Calculated properties

hcp Ar (P63/mmc) | rVV10 | c33 9.74 GPa | c44 2.11 GPa | Poisson's ratio (Hill) 0.280 [lab value: Ar (solid, Fm-3m): Poisson's ratio = 0.25 (0 K, sonic)]
ordered Al0.25Ga0.75N (Amm2, #38), using the AlIn3N4 cell parameters | GGA-PBEsol | electron effective mass m* 0.10 m0
Na3BrI2 (P1), P1 order with 50% unlike pairs | PBEsol+D3(BJ) | electron effective mass m* 0.37 m0
CaF2-type nickel disilicide | r²SCAN | average volume per atom 13.0 Å3/atom [lab value: volume = 13.17 Å³/atom (diffraction)]
AlAsGa3Sb3 (P3m1, #156), biaxial ε∥ = +1%, (0001) plane | PET-OMat-S (machine-learned potential) | average volume per atom 29.0 Å3/atom
HfTiSi4 (F222), -1.2% biaxial strain in the (001) plane | MACE-MPA-0 (machine-learned potential) | strain energy 4.613 meV/atom | mean in-plane stress σ∥ (positive = tensile) -4.117 GPa
W2NbAl5 intermetallic (I4/mmm, #139) | DFT-LDA | average volume per atom 15.1 Å3/atom
Mg2Y3Ga intermetallic (P-3m1, #164) | r²SCAN+rVV10 (remark: doubtful: it includes the strain energy of another functional's geometry) | formation energy per atom -0.32 eV/atom
SnGe3C6 (I-4m2) | r²SCAN | density ρ 5.907 g/cm^3 | average nearest-neighbor distance ⟨dNN⟩ 1.911 Å | unit-cell edge length a 3.167 Å | lattice parameter c 22.92 Å | ⟨d⟩ from the C site to its 4 NNs 1.933 Å
tin dioxide (Pnma, #62), using the PbO2 cell parameters | HSE | calculated Eg (direct) 2.008 eV [lab value: unstrained SnO2 (P42/mnm): band gap = 3.5 eV (approximate)]
Re3Pt5 intermetallic (Cmmm, #65) | r²SCAN | calculated band gap Eg 0.00 eV
KLaSn2O6 (potassium lanthanum tin oxide) (P4/mmm, #123) | MACE-MPA-0 (machine-learned potential) (remark: without LO-TO splitting) | ω_max(Γ) 704 cm-1
TaAsP (P2/c), +1.6% uniaxial strain along [010] | r²SCAN-L | average volume per atom 17.3 Å3/atom
CN3Nb2Zr2 (R-3m, #166) | r²SCAN | average DOS within approximately ±0.2 eV of the Fermi level 0.343 states/eV per atom
PtCu4In intermetallic (P-6m2, #187) | MACE-MPA-0 (machine-learned potential) | c11 137.8 GPa | c12 200.0 GPa | c13 57.91 GPa | c33 246.0 GPa | c44 5.35 GPa
lead zinc tungstate (Fm-3m, #225) | GGA-PBEsol | electron effective mass m* 1.36 m0
sulfur (C2/c, #15), biaxial ε∥ = -0.75%, (100) plane | r²SCAN+D3(BJ) | directionally averaged hole effective mass (harmonic mean) 1.934 m0 | strain energy 0.199 meV/atom | mean in-plane stress σ∥ (positive = tensile) -0.113 GPa
LaBi4ScO9 (lanthanum bismuth scandium oxide) (Cm, #8) | GGA-PBEsol | average volume per atom 15.2 Å3/atom
Hf5TiC2N4 (C2/m), +1.5% biaxial strain in the (001) plane, other dimensions held | r²SCAN | average nearest-neighbor distance ⟨dNN⟩ 2.250 Å | shortest C nearest-neighbour distance 2.228 Å | maximum first-shell bond length around carbon 2.276 Å
AgCNO (P21/m, #11) | TPSSh | calculated Eg (direct) 4.097 eV
Al3As4BiIn2 (I-4m2, #119) | vdW-DF-cx | calculated band gap Eg 0.28 eV
silver indium selenide (Fd-3m, #227) | r²SCAN | average volume per atom 22.5 Å3/atom [lab value: AgInSe2 (I-42d): volume = 27.00 Å³/atom (diffraction)]
ZnY2Cu2 intermetallic (P4/mbm, #127) | PET-OMat-S (machine-learned potential) | bulk modulus B 70 GPa
Ba2HIO (P-1, #2), P-1 atomic arrangement with 43% mixed pairs | r²SCAN50 (remark: doubtful: it includes the strain energy of another functional's geometry) | total energy with respect to the C2/m-ordered phase -3.719 meV/atom